Computed values

Task: estimate the r²SCAN result for Sn2SbBr (space group No. 187).
Answer: volume per atom 32.2 Å³/atom

Q: What does PET-OMat-S (machine-learned potential) give for WCoIr (space group Imma)?
A: The volume per atom is 13.8 Å³/atom.

Q: What does PBE give for Ni3Fe (space group No. 59)?
A: The volume per atom is 11.1 Å³/atom.
Experiment gives Ni3Fe (Pm-3m) a volume of 11.14 Å³/atom (diffraction).

Q: What does PBEsol give for ordered Ga0.25Al0.75As0.5Sb0.5 (space group No. 6)?
A: The volume per atom is 25.9 Å³/atom.

Q: What does PET-OMAD-S (machine-learned potential) give for ordered CdSe0.5S0.5 (space group No. 115)?
A: The volume per atom is 26.4 Å³/atom.

Q: What does PBEsol give for PtFeCo5Ni (space group No. 71)?
A: The volume per atom is 11.2 Å³/atom.

Task: estimate the PBEsol result for iridarsenite (iridium diarsenide).
Answer: volume per atom 17.4 Å³/atom
In experiments on it, the volume is 17.34 Å³/atom (diffraction).

Task: estimate the r²SCAN+rVV10 result for ordered LiSe0.5S0.5 (space group No. 186).
Answer: volume per atom 17.6 Å³/atom

Task: estimate the PET-MAD-S 1.6 (machine-learned potential) result for ordered ZnSe0.2Te0.8 (space group No. 82).
Answer: volume per atom 27.3 Å³/atom

Task: estimate the MACE-MPA-0 (machine-learned potential) result for YSc2AlN4 (space group No. 12).
Answer: volume per atom 11.6 Å³/atom

Task: estimate the PBE result for Na4PdPtAs4 (space group No. 12).
Answer: volume per atom 23.3 Å³/atom

Task: estimate the CHGNet 0.3.0 (machine-learned potential) result for B27 iron monoboride.
Answer: volume per atom 8.0 Å³/atom
Experiment gives it a volume of 8.23 Å³/atom (300 K, diffraction).

Task: estimate the PBE result for B6N3SbP2 (space group No. 157).
Answer: volume per atom 9.8 Å³/atom

Q: What does r²SCAN give for LuTaO4 (space group Pc)?
A: The volume per atom is 12.1 Å³/atom.
Experiment gives LuTaO4 (P2/c) a volume of 11.92 Å³/atom (diffraction).

Q: What does MEAM (force field) give for MnFeNi2 (space group No. 99)?
A: The volume per atom is 11.6 Å³/atom.

Q: What does PBEsol give for metallic silver (space group No. 225)?
A: The volume per atom is 16.6 Å³/atom.
When Ag (Fm-3m) is measured, the volume is 17.05 Å³/atom (293 K, diffraction).

Task: estimate the r²SCAN+D3(BJ)-ATM result for ordered InTe0.25Se0.25S0.5 (space group No. 156).
Answer: volume per atom 29.6 Å³/atom

Task: estimate the PET-OMat-S (machine-learned potential) result for InGaAlSb3 (space group P3m1).
Answer: volume per atom 32.2 Å³/atom

Q: What does PBEsol give for ordered InP0.5As0.5 (space group No. 31)?
A: The volume per atom is 26.8 Å³/atom.

Task: estimate the PET-OMAD-S+D3(BJ) (machine-learned potential) result for GaAlO3 (space group R3m) (remark: doubtful: it relaxed to a cell whose proportions differ from the given one's by over 8%).
Answer: volume per atom 9.7 Å³/atom

Task: estimate the MACE-MPA-0 (machine-learned potential) result for Mg2AuCd (space group No. 225).
Answer: volume per atom 19.2 Å³/atom

Q: What does PET-OMat-S (machine-learned potential) give for InGa2PAs2 (space group No. 119)?
A: The volume per atom is 24.6 Å³/atom.

Q: What does SevenNet-l3i5 (machine-learned potential) give for Ga3Al3As2P4 (space group Cm)?
A: The volume per atom is 21.6 Å³/atom.

Q: What does revPBE give for CaPt5 (space group No. 191)?
A: The volume per atom is 18.8 Å³/atom.

Q: What does PBE give for Al6P2Sb3As (space group No. 8)?
A: The volume per atom is 25.6 Å³/atom.

Q: What does PBE give for Ti2GaAs3 (space group No. 187)?
A: The volume per atom is 19.6 Å³/atom.

Q: What does PBEsol give for SnAl2 (space group No. 180)?
A: The volume per atom is 20.2 Å³/atom.

Task: estimate the PBE+D4 result for Rb4SrMgZn2F12 (space group No. 139).
Answer: volume per atom 16.1 Å³/atom

Q: What does MACE-MPA-0 (machine-learned potential) give for IrRh5 (space group No. 12)?
A: The volume per atom is 14.2 Å³/atom.

Q: What does SevenNet-0 (machine-learned potential) give for ordered Sn0.5Ge0.5TiO4 (space group No. 143)?
A: The volume per atom is 23.8 Å³/atom.

Q: What does MACE-MPA-0 (machine-learned potential) give for germanium oxide (space group No. 20)?
A: The volume per atom is 17.3 Å³/atom.
As measured, GeO2 (P42/mnm) has a volume of 9.26 Å³/atom (diffraction).

Q: What does MACE-MPA-0+D3(BJ) (machine-learned potential) give for hafnium(IV) carbide (space group No. 186)?
A: The volume per atom is 14.2 Å³/atom.